Calculated properties

We ran mBEEF on SrPdF6 (space group Fm-3m) (+1% biaxial strain in the (001) plane) and found that its calculated bandgap energy is 2.92 eV.
When ordered Hg$_{0.2}$Zn$_{0.8}$Te (space group R3m, No. 160) (uniaxial strain ∥ [1$\bar{1}$00]: -1.5%) is calculated with HSE06 hybrid DFT, the calculated bandgap energy is 1.23 eV.
When MgTe (space group R3m, No. 160) is calculated with DD-RSH-CAM, the calculated bandgap energy is 3.63 eV. Experiment gives MgTe (zincblende, F-43m) a band gap of 3.4 eV (direct, low temperature).
We ran r2SCAN0 on ordered Mg$_{0.5}$Zn$_{0.5}$O (space group Cmmm, No. 65) ((001) biaxial strain, ε = -0.75%) and found that its calculated bandgap energy is 4.78 eV. Experimentally, Mg0.5Zn0.5O (alloy) has a band gap of 4.5 eV (film, metastable solid solution).
When ordered Sn$_{0.125}$Ge$_{0.125}$Si$_{0.75}$ (space group P$\bar{4}$2m, No. 111) ((001) biaxial strain, ε = -2.4%) is calculated with HSE06 hybrid DFT, the calculated bandgap energy is 0.43 eV.
When Tl2AgRhH6 (space group P-3m1) is calculated with HSE06 hybrid DFT, the calculated bandgap energy is 2.33 eV.
We ran N12-SX on zinc-blende AlSb and found that its calculated bandgap energy is 1.85 eV. Measurements on it find a band gap of 1.58 eV (indirect).
When ordered Sc$_{0.625}$Ga$_{0.375}$N (space group R$\bar{3}$m, No. 166) is calculated with r2SCAN0, the calculated bandgap energy is 2.96 eV.
We ran BLYP on LuHfTaO6 (space group P42nm) and found that its calculated bandgap energy is 3.59 eV.
We ran r2SCAN meta-GGA on InNaS$_2$ (space group R3m, No. 160) (lattice fixed to that of NaScS$_2$) and found that its calculated bandgap energy is 2.29 eV. Experiment gives unstrained InNaS2 (R-3m) a band gap of 2.3 eV.
When ordered AlP$_{0.5}$Sb$_{0.5}$ (space group Pmc2$_1$, No. 26) is calculated with DFT-LDA, the calculated bandgap energy is 0.80 eV.
We ran HSE06 hybrid DFT on GaAlCu$_2$Te$_4$ (space group I$\bar{4}$, No. 82) and found that its calculated bandgap energy is 1.57 eV. In the lab, GaAlCu2Te4 (alloy, I-42d) shows a band gap of 1.45 eV (nanostructure).
When NaPN$_2$ (space group I$\bar{4}$2d, No. 122) (lattice fixed to that of CuPN$_2$) is calculated with HSE06 hybrid DFT, the calculated bandgap energy is 5.64 eV.
We ran DD-RSH-CAM on La$_2$O$_3$ (space group R$\bar{3}$c, No. 167) and found that its calculated bandgap energy is 6.33 eV. In experiments on La2O3 (P-3m1), the band gap is 5.4 eV (single crystal, optical absorption edge).
When LiInO2 (space group I41/amd) is calculated with mBJ, the calculated bandgap energy is 3.70 eV. In the lab, LiInO2 (I41/amd) shows an optical gap of 4.0 eV (from a Tauc plot, at an unstated temperature, by diffuse reflectance, on a powder).
We ran r2SCAN meta-GGA on CaNi4O8 (space group R-3m) (-0.5% uniaxial strain along [0001]) (remark: doubtful: the gap is so narrow that the bands may be crossed or inverted) and found that its calculated bandgap energy is 0.11 eV.
When InGa5Te3Se3 (space group Cm) (+2% uniaxial strain along [010], other dimensions held) is calculated with HSE06+D3(BJ), the calculated bandgap energy is 1.46 eV.
When Sr2SiF8 (space group C2/m) (+1% uniaxial strain along [001]) is calculated with HSE06 hybrid DFT, the calculated bandgap energy is 8.87 eV.
We ran HISS on ZrMoZn6 (space group P4/mmm) and found that its calculated bandgap energy is 0.00 eV.
When Cu$_2$ScMg (space group P4/mmm, No. 123) is calculated with HSE03, the calculated bandgap energy is 0.00 eV.
We ran HSE06 hybrid DFT on CuNiAuHf (space group Pmmm, No. 47) and found that its calculated bandgap energy is 0.00 eV.
When W5Pt (space group Cmmm) is calculated with HISS, the calculated bandgap energy is 0.00 eV.
We ran GFN1-xTB (tight binding) on 2H-WS2 (space group P63/mmc) (+0.75% uniaxial strain along [11-20]) and found that its calculated bandgap energy is 1.80 eV. Experimentally, unstrained WS2 (2H, P63/mmc) has a band gap of 1.4 eV (bulk, indirect).
We ran HSE12s on WAs$_2$ (space group P6$_3$/mmc, No. 194) and found that its calculated bandgap energy is 0.00 eV.